Within GW (G₀W₀@r2SCAN), B-Ta2O5 in C2/c is found to have a calculated bandgap of 4.71 eV. As measured, Ta2O5 (Amm2) has a band gap of 4.0 eV (powder, diffuse reflectance). Within GGA-PBEsol, TaScC2 in Pmmn is found to have a cell volume per atom of 11.5 Å3/atom. Al4AuCuY6 in I4/mmm was studied in GGA-PBEsol, where its lowest zone-center optical phonon frequency (negative if imaginary) equals 39.40 cm⁻¹. SrBa3Ge2O6 in P-3m1 (+2% biaxial strain in the (10-10) plane, other dimensions held) was studied in rev-vdW-DF2 (remark: doubtful), where its electron band mass equals 0.76 m₀. ZnRu3 in Imm2 was studied in DFT-LDA, where its average DOS within approximately ±0.2 eV of the Fermi level equals 0.998 states/eV per atom and its mean carrier speed at the Fermi energy equals 3.002 10⁵ m/s. Ti5Ru3 in Im-3m was studied in HSE12s, where its cell volume per atom equals 14.8 Å3/atom. WSi2C3 in P3m1 (at 6 GPa) was studied in r²SCAN, where its average DOS within approximately ±0.4 eV of the Fermi level equals 0.245 states/eV per atom. Bi2AuAgSr2 in P-4m2 (-1% uniaxial strain along [100]) was studied in DFT-LDA, where its average DOS within approximately ±0.2 eV of the Fermi level equals 0.106 states/eV per atom.